Computed values

We ran GW (G0W0@r2SCAN) on AlLiNaCsO₃ [Cc, monoclinic] and found that its calculated electronic band gap is 6.11 eV.
When Re₂Zn₅N₈ [I4̄m2, tetragonal] is calculated with DFT-r2SCAN, the ρ is 7.06 g/cm^3, the formation energy with respect to competing phases is 26 meV atom⁻¹ and the cohesive energy (E_coh) is 4.17 eV per atom.
We ran DFT-r2SCAN on W₆In₂N₉ [P6̄2m, hexagonal] and found that its net spin moment is 0.00 μB per atom.
When Zr2Ti3Si4 [Pnma] is calculated with DFT-r2SCAN, the shear modulus μ is 109 GPa and the modulus of elasticity is 263 GPa.
We ran r2SCAN+rVV10 on IrNaS₂ [R3̄m, rhombohedral] and found that its shear modulus μ is 45 GPa and its modulus of elasticity is 113 GPa.
When Mo₃AlSi₂ON₈H₃ [Cm, monoclinic] is calculated with r2SCAN+D4, the cell volume per atom is 9.8 A^3/atom.
When Lu₅Se₆S₂ [P4₃32, cubic] is calculated with DFT-r2SCAN, the calculated electronic band gap is 0.00 eV.
We ran DFT-r2SCAN on BAs [P4₂/mnm, tetragonal] and found that its net spin moment is 0.00 μB per atom.
We ran DFT-r2SCAN on MgHfB₂O₆(011̄2) surface [R3̄, rhombohedral] (a different cut) (remark: may be polar) and found that its surface energy γ is 3.08 J/m^2.
When Co₄GeP₃(011) surface [Pm, monoclinic] is calculated with RPBE, the RPBE adsorption energy of H is -0.21 eV.
We ran DFT-r2SCAN on Be₃MgSe₄ [P4̄m2, tetragonal] and found that its cell volume per atom is 19.2 A^3/atom.
When PdAgF₄ [C2/m, monoclinic] is calculated with DFT-HSE06, the calculated electronic band gap is 1.53 eV.
When Zn₃PCl₂F [Pm, monoclinic] is calculated with DFT-HSE06, the calculated electronic band gap is 2.12 eV.
When Ta₁₂TlS₈ [C2, monoclinic] is calculated with DFT-r2SCAN, the calculated electronic band gap is 0.00 eV.
We ran DFT-r2SCAN on CsAl2Hf2F15 [C2] and found that its shear modulus μ is 17 GPa and its modulus of elasticity is 41 GPa.
When Zr₁₂O₄N₉(0001) surface [R3̄m, rhombohedral] is calculated with DFT-r2SCAN, the surface energy γ is 0.11 J/m^2.
When Fe₈Bi₄O₁₉ [P2/m, monoclinic] is calculated with r2SCAN+U, the shear modulus μ is 50 GPa and the modulus of elasticity is 128 GPa.
When BeAl2O4 [Fd-3m] is calculated with DFT-r2SCAN, the shear modulus μ is 168 GPa and the modulus of elasticity is 405 GPa. When BeAl2O4 (Pnma) is measured, the shear modulus is 160 GPa (single crystal, aggregate average of measured single-crystal elastic constants) and the Young's modulus is 446 GPa.
We ran DFT-r2SCAN on Mn7Ni8Al5 [I4/mmm] and found that its ρ is 6.63 g/cm^3, its formation energy with respect to competing phases is 2 meV atom⁻¹, its cohesive energy (E_coh) is 4.33 eV per atom and its DOS at the Fermi level is 0.47 per eV per atom.
When ZrAs₂(110) surface [I4/mcm, tetragonal] (sites: 2) is calculated with RPA, on RPBE's structures, the ΔE_ads of CO at the RPA level is -0.61 eV.
When OsCl3 [P63/mcm] is calculated with r2SCAN+D3, the ρ is 5.42 g/cm^3, the formation energy with respect to competing phases is 62 meV atom⁻¹ and the DOS at the Fermi level is 0.62 per eV per atom. In the lab, OsCl3 (phase not stated) shows a density of 5.3 g/cm³.
We ran DFT-r2SCAN on SnNi₆W [P3̄m1, trigonal] and found that its shear modulus μ is 85 GPa and its modulus of elasticity is 226 GPa.
When CaB₂O₄(I) is calculated with DFT-r2SCAN, the shear modulus μ is 41 GPa and the modulus of elasticity is 106 GPa.
We ran DFT-HSE06 on Zn(OH)Cl [Pbca] and found that its calculated smallest direct band-gap energy Eg,dir is 5.40 eV.